First-principles data

Within BLYP, barium hexaferrite (BaFe12O19) is found to have a theoretical band gap of 0.00 eV.

Mn3B4 in Immm was studied in vdW-DF2, where its cell length a equals 2.977 Å, its b-axis lattice constant equals 3.064 Å and its c equals 12.763 Å. Experiment gives Mn3B4 (Immm) a = 2.96, b = 3.032, c = 12.86 Å (diffraction, on the paper's own axes).

NiWO4 in P2/c was studied in B3LYP (remark: in its own antiferromagnetic order), where its magnetic moment per atom equals 0.00 Bohr magnetons per atom.

Within r²SCAN, indium hydroxide in R-3 is found to have a cell length a of 11.324 Å and a c of 6.859 Å.

Within r2SCAN with spin-orbit coupling, by independent particles and with the shift to HSE06's gap, at long wavelengths, NaCl-type barium oxide (at the r2SCAN geometry) is found to have a n of 1.92 and a birefringence of 0.000. Measurements on it find a refractive index of 1.98 (at 589 nm, made by fusion).

RbYTe2O6 in Pnma was studied in r2SCAN0, where its ΔE_f equals -2.02 eV per atom.

MgIn2S4 in Imma was studied in r2SCAN+rVV10, where its ΔE_f equals -1.05 eV per atom.

Heusler SnMnPd2 was studied in HSE06, where its ΔE_f equals -0.72 eV per atom.

L12 scandium trialuminide was studied in RPBE, where its cell length a equals 4.138 Å. As measured, it has a = 4.103 Å (L12 ordered cubic, 300 K).

olivine cadmium orthogermanate was studied in HSEsol, where its atomic volume equals 13.4 Å^3/atom. Experiment gives Cd2GeO4 (Pnma) a volume of 13.54 Å³/atom (diffraction).

Within PBE0, beta-silver molybdate is found to have an electronic contribution to the dielectric constant of 4.08.

Within PBEsol, YGa2 in P6/mmm is found to have an atomic volume of 20.2 Å^3/atom. In the lab, it shows a volume of 21.10 Å³/atom (diffraction).

K3Mo10O30 in C2/m was studied in LAK, where its atomic volume equals 14.2 Å^3/atom. Measurements on K3Mo10O30 (C2/m) find a volume of 14.08 Å³/atom (diffraction).

Within HSE06, NbCsB2O6 in Pmn21 is found to have a theoretical min. direct gap of 5.33 eV.

Within vdW-DF3-opt2, vaesite (nickel disulfide) is found to have a ΔE_f of -0.37 eV per atom. In the lab, NiS2 (Pa-3) shows a formation enthalpy of -131.4 kJ/mol (298 K).

Within HSE06+D3, Bi2SrO6 in P-31m is found to have a ΔE_f of -1.38 eV per atom.

Within PBE+U, hauerite (manganese disulfide) in Pa-3 is found to have a second-order elastic constant C33 of 104 GPa, a second-order elastic constant C44 of 31.4 GPa and a second-order elastic constant C66 of 31.4 GPa.

MoNa3O4Cl in P4/nmm was studied in r2SCAN+D3, where its atomic volume equals 16.0 Å^3/atom. In experiments on it, the volume is 16.66 Å³/atom (296 K, diffraction).

Within vdW-DF3-opt2, YAG (YAG) in Ia-3d is found to have a cell length a of 12.036 Å. In the lab, Y3Al5O12 (Ia-3d) shows a = 12.002 Å (garnet).

Within r²SCAN, NbS2Cl2 in C2/m is found to have a cell length a of 6.315 Å, a c of 6.995 Å and a β of 110.68 °. As measured, it has a = 6.278, b = 11.091, c = 6.693 Å (crystal structure determination, on the paper's own axes).

Within HSE06+D3, rock-salt dysprosium arsenide is found to have an atomic volume of 23.2 Å^3/atom. Experimentally, it has a volume of 24.14 Å³/atom (diffraction).

rock-salt cobalt(II) oxide in Fm-3m was studied in PBEsol, where its ΔE_f equals -0.64 eV per atom. As measured, it has a formation enthalpy of -239.3 kJ/mol (cubic, 298 K).

orthorhombic perovskite scandium aluminate was studied in HSE06, where its theoretical min. direct gap equals 6.77 eV.

Hg6Cs2S7 in P42nm was studied in BLYP, where its ΔE_f equals -0.30 eV per atom.